{"formula": "wurtzite ZnS", "case": "structure from r2SCAN relaxation", "xc": "r2SCANh", "theoretical E_gap [eV]": 3.45, "measured": "band gap 3.91 eV (2H, 2 K, gap at Gamma)"}
{"formula": "CdCl2-type FeCl2", "xc": "LDA", "remark": "in its own antiferromagnetic order", "magnetization M [μ_B/atom]": 0.00, "measured": "saturation moment per atom 1.467 μB (single crystal, in a saturating field, 4.2 K, saturation magnetisation above the metamagnetic transition)"}
{"formula": "K3Ta2AsS11", "sg": "Cc", "xc": "r2SCAN+D3", "lattice parameter along the a axis [angstrom]": 14.305, "b-axis length [angstrom]": 12.388, "unit-cell edge length c [angstrom]": 9.482, "β angle [degrees]": 100.37}
{"formula": "SrGa2S4", "sg": "#70", "xc": "rVV10", "lattice parameter along the a axis [angstrom]": 12.379, "b-axis length [angstrom]": 20.745, "unit-cell edge length c [angstrom]": 20.955, "measured": "a = 12.222, b = 20.501, c = 20.843 Å (orthorhombic layered, single crystal, 293 K, Fddd setting, single-crystal XRD, on the paper's own axes)"}
{"formula": "rock-salt YN", "xc": "PBEsol", "lattice parameter along the a axis [angstrom]": 4.858, "measured": "a = 4.877 Å (NaCl type, 296 K)"}
{"formula": "cubanite (CuFe2S3)", "sg": "Pnma", "xc": "PBE0", "atomic volume [A^3/atom]": 19.3, "measured": "volume 18.68 Å³/atom (diffraction)"}
{"formula": "Gd(NO3)(OH)2", "sg": "P21", "xc": "HSE06", "atomic volume [A^3/atom]": 10.3, "measured": "volume 10.11 Å³/atom (296 K, diffraction)"}
{"formula": "skutterudite CeFe4P12", "case": "structure from r2SCAN relaxation", "xc": "r2SCAN0", "theoretical smallest direct band-gap energy Eg,dir [eV]": 2.35, "measured": "band gap 0.1 eV (filled skutterudite, NMR)"}
{"formula": "CsSbSe2", "sg": "#14", "case": "r2SCAN+rVV10 optimized structure", "xc": "QSGW with the vertex", "theoretical smallest direct band-gap energy Eg,dir [eV]": 2.76}
{"formula": "MgO", "sg": "Fm-3m", "xc": "vdW-DF-cx", "vL [km/s]": 9.51, "transverse speed of sound [km/s]": 5.95, "characteristic Debye temperature Θ [K]": 920, "measured": "longitudinal speed of sound 9.7 km/s (periclase, 298 K, VRH aggregate from single-crystal moduli), transverse speed of sound 5.9974 km/s, Debye temperature 946 K (limit as T approaches 0 K)"}
{"formula": "CaFe4Sb12", "sg": "#204", "xc": "LDA", "lattice parameter along the a axis [angstrom]": 8.988, "measured": "a = 9.162 Å (filled skutterudite)"}
{"formula": "Gd2O3", "sg": "Ia-3", "xc": "r2SCAN+D4", "atomic volume [A^3/atom]": 15.6, "measured": "volume 15.80 Å³/atom (293 K, diffraction)"}
{"formula": "zinc-blende CdS", "xc": "B3LYP", "atomic volume [A^3/atom]": 26.6, "measured": "volume 24.81 Å³/atom (diffraction)"}
{"formula": "wurtzite AgI", "xc": "PBE+D3", "lattice parameter along the a axis [angstrom]": 4.591, "unit-cell edge length c [angstrom]": 7.531, "measured": "a = 4.58, c = 7.49 Å (wurtzite, 93 K)"}
{"formula": "rutile ZnF2", "xc": "PBE", "bulk elastic modulus [GPa]": 96, "measured": "bulk modulus 110.54 GPa (rutile, 298 K, adiabatic, Hill average of single-crystal constants, ultrasonic pulse)"}
{"formula": "rock-salt LaSe", "xc": "rVV10", "E_f [eV/atom]": -1.97, "measured": "formation enthalpy -398.5 kJ/mol, or -2.065 eV/atom (298.15 K, derived from measured atomisation enthalpy, Knudsen effusion mass spectrometry)"}
{"formula": "δ-Ni2Si", "xc": "r2SCAN", "lattice parameter along the a axis [angstrom]": 4.935, "b-axis length [angstrom]": 3.698, "unit-cell edge length c [angstrom]": 7.006, "measured": "a = 4.99, b = 3.72, c = 7.06 Å (diffraction, on the paper's own axes)"}
{"formula": "rock-salt SrSe", "sg": "Fm-3m", "xc": "PBE0", "bulk elastic modulus [GPa]": 44, "measured": "bulk modulus 45.2 GPa (powder)"}
{"formula": "FeBr2", "sg": "#164", "xc": "BLYP", "remark": "it relaxed far from the starting structure", "Fe spin moment [Bohr magnetons]": 3.49, "measured": "ordered moment 4.2 μB (for Fe, 4.2 K)"}
{"formula": "Heusler Ni2NbAl", "xc": "vdW-DF2", "E_f [eV/atom]": -0.44}
{"formula": "PbVO2(SeO3)F", "sg": "Pbca", "xc": "LAK", "lattice parameter along the a axis [angstrom]": 8.214, "b-axis length [angstrom]": 13.086, "unit-cell edge length c [angstrom]": 9.942, "measured": "a = 8.147, b = 13.026, c = 9.812 Å (293 K, diffraction, on the paper's own axes)"}
{"formula": "Fe2B2O5", "sg": "#2", "xc": "revPBE+D3", "remark": "D3 may have made this false; in its own antiferromagnetic order", "magnetization M [μ_B/atom]": 0.00}
{"formula": "zinc-blende CuCl", "xc": "PBE0", "bulk elastic modulus [GPa]": 47, "measured": "bulk modulus 39.3 GPa (sphalerite)"}
{"formula": "Au", "xc": "PBEsol", "lattice parameter along the a axis [angstrom]": 4.082, "measured": "a = 4.079 Å (fcc, 298 K, X-ray diffraction)"}
{"formula": "LaNi12B6", "sg": "#36", "xc": "RPBE", "vL [km/s]": 6.29, "transverse speed of sound [km/s]": 3.45, "characteristic Debye temperature Θ [K]": 520}
{"formula": "AlB2-type YB2", "xc": "r2SCAN+rVV10", "lattice parameter along the a axis [angstrom]": 3.294, "unit-cell edge length c [angstrom]": 3.859, "measured": "a = 3.298, c = 3.843 Å (hexagonal)"}
{"formula": "C14 ScMn2", "sg": "#194", "xc": "RPBE", "Mn spin moment [Bohr magnetons]": 2.13}
{"formula": "KSb5S8", "sg": "#7", "xc": "r2SCAN+D3", "lattice parameter along the a axis [angstrom]": 8.183, "b-axis length [angstrom]": 19.417, "unit-cell edge length c [angstrom]": 12.068, "β angle [degrees]": 131.19}
{"formula": "CaB6", "sg": "Pm-3m", "xc": "PBE+D3", "bulk elastic modulus [GPa]": 155, "measured": "bulk modulus 170 GPa (powder, synchrotron XRD in a diamond anvil cell at room temperature)"}
{"formula": "orthorhombic CsPbBr3", "xc": "r2SCAN+D3", "isotropic shear modulus [GPa]": 7.05, "isotropic modulus of elasticity E [GPa]": 18.9, "aggregate Poisson's ratio": 0.337, "C11 [GPa]": 30.8, "C12 [GPa]": 13.0, "C13 [GPa]": 18.4, "measured": "Young's modulus 15.8 GPa"}
{"formula": "L21 Pd2ZrSn", "xc": "HSE06+D3", "lattice parameter along the a axis [angstrom]": 6.476, "measured": "a = 6.561 Å (cubic MnCu2Al-type full Heusler, 300 K, powder XRD)"}
{"formula": "bismuthinite (Bi2S3)", "sg": "Pnma", "xc": "PBE0", "C33 [GPa]": 54.1, "C44 [GPa]": 28.5, "C66 [GPa]": 1.5}